Computed values

| compound | symmetry | method | shear modulus [GPa] | Young's modulus [GPa] | lab value |
|---|---|---|---|---|---|
| SrLaGa3O7 | Cmm2 | r2SCAN | 47 | 123 | - |
| C11b niobium disilicide | - | r2SCAN | 141 | 335 | NbSi2 (P6222): shear modulus = 153.2 GPa (single crystal, resonant ultrasound spectroscopy), Young's modulus = 362 GPa |
| cubic Zr4Sb3 | #220 | r2SCAN | 60 | 152 | - |
| triclinic Fe9O10 | #2 | r2SCAN+U | 65 | 172 | - |
| Nb5B6 | Cmmm | r2SCAN | 213 | 510 | - |
| monoclinic PtIn15Se16S8 | #8 | r2SCAN+rVV10 | 7 | 19 | - |
| KLaP2S6 | P21/c | r2SCAN+rVV10 | 14 | 37 | - |
| orthorhombic LaFeNi8Ge4 | #42 | r2SCAN | 53 | 142 | - |
| HoCuIn | P-62m | r2SCAN | 46 | 116 | - |
| hexagonal Nb2AlB6 | #191 | PBEsol | 159 | 392 | - |
| SrAu2F8 | I422 | r2SCAN | 13 | 34 | - |
| tetragonal Zr4PtCu | #97 | PBEsol | 32 | 89 | - |